PBEsol run on La4Lu2O9 in P-3m1 finished: elastic stiffness coefficient c13 = 93.14 GPa, elastic stiffness coefficient c33 = 149.9 GPa, elastic stiffness coefficient c44 = 69.31 GPa, ν (Hill average) = 0.385, polycrystalline longitudinal sound velocity = 4.757 km s⁻¹, polycrystalline transverse sound velocity = 2.054 km s⁻¹
r2SCAN run on AgCd2InSe2S2 in Fmm2, orthorhombic finished: density = 5.215 g/cm^3, average nearest-neighbor distance = 2.540 angstrom, unit cell dimension a = 8.495 angstrom, b = 8.512 angstrom, lattice constant c = 11.79 angstrom, average Ag-site bond length (4 nearest neighbors) = 2.614 angstrom
SevenNet-0 (machine-learned potential) run on Ba6BiSb2Br3 in C2/m finished: cell volume per atom = 42.0 Å^3/atom
r2SCAN run on Sr2PdO4 in Cmmm, orthorhombic finished: density = 4.910 g/cm^3, average nearest-neighbor distance = 2.184 angstrom, unit cell dimension a = 7.357 angstrom, b = 9.619 angstrom, lattice constant c = 3.304 angstrom, average Sr-site bond length (6 nearest neighbors) = 2.488 angstrom
revPBE0 run on Mg4Zn3O7 in I4/mmm, tetragonal finished: calculated direct band gap = 5.310 eV
PBEsol run on Ca2AlNbO6 in I4/m, tetragonal finished: static k value = 30.8 [experiment: Ca2AlNbO6 (P21/c): static permittivity 30 (dielectric resonator)]
r2SCAN+SOC run on Cs4Na4Po3Te in I4mm, tetragonal finished: calculated band-gap energy = 1.46 eV
PBEsol run on HgSnBiAs in I212121, orthorhombic finished: density of states within about 0.4 eV of the Fermi energy = 0.226 states/eV per atom, E_mix (ref. HgSnAs2 and HgSnBi2, both I-42d) = 27.00 meV atom⁻¹
r2SCAN run on gallium phosphide in I4mm, tetragonal finished: density = 4.659 g/cm^3, average nearest-neighbor distance = 2.373 angstrom, unit cell dimension a = 3.432 angstrom, lattice constant c = 6.096 angstrom, average Ga-site bond length (5 nearest neighbors) = 2.489 angstrom [experiment: GaP (F-43m): density 4.13 g/cm³ (theoretical density)]
MACE-MPA-0 (machine-learned potential) run on Ba2NbSnO6 in Fm-3m, cubic finished: cell volume per atom = 14.9 Å^3/atom
r2SCAN run on Ir2CdGa in Cmmm finished: unit cell dimension a = 4.293 angstrom, b = 4.296 angstrom, lattice constant c = 6.576 angstrom, density = 15.51 g/cm^3, average nearest-neighbor distance = 2.647 angstrom, average distance d_avg from Ga to the 8 nearest atoms = 2.586 angstrom
HSE06 run on TaVB4 in P6/mmm, hexagonal, in the unit cell of ScVB4 finished: density of states within about 0.2 eV of the Fermi energy = 0.337 states/eV per atom
r2SCAN run on K3ScCl6 in R-3 finished: lowest optical phonon frequency at Γ (imaginary shown as negative) = 55.81 cm-1
r2SCAN+D3(BJ)-ATM run on Ca3GeO5 in P-43m, cubic finished: lowest optical phonon frequency at Γ (imaginary shown as negative) = 150.4 cm-1, one-third of the trace of the high-frequency dielectric tensor = 3.308, static refractive index n(0) averaged over directions = 1.819, birefringence Δn (ne − no) = 0.000
PBEsol run on NiCuGe in Amm2, orthorhombic finished: density of states within about 0.2 eV of the Fermi energy = 0.534 states/eV per atom, Hill shear modulus = 49.56 GPa, E_VRH = 132.9 GPa, ν (Hill average) = 0.341, polycrystalline longitudinal sound velocity = 5.122 km s⁻¹, polycrystalline transverse sound velocity = 2.514 km s⁻¹
TM run on Sc2InN3 in P-3m1, -2.4% biaxial strain in the (0001) plane finished: cell volume per atom = 11.4 Å^3/atom